compound, case, expt., theory, lattice parameter along the a axis [Å], unit cell dimension b [Å], c-axis length [Å], density ρ [g/cm³], average nearest-neighbor distance [Å], d_min(W–first shell) [Å]
monoclinic tungsten diphosphide, +1.2% strain applied along the [001] axis, "WP2 (alpha, monoclinic OsGe2-type, C2/m): a = 8.49, b = 3.162, c = 7.456 Å (single crystal, single-crystal X-ray diffraction, on the paper's own axes); unstrained WP2 (α, C2/m): density = 9.3 g/cm³", r2SCAN meta-GGA, 8.477, 3.181, 7.564, 9.205, 2.387, 2.483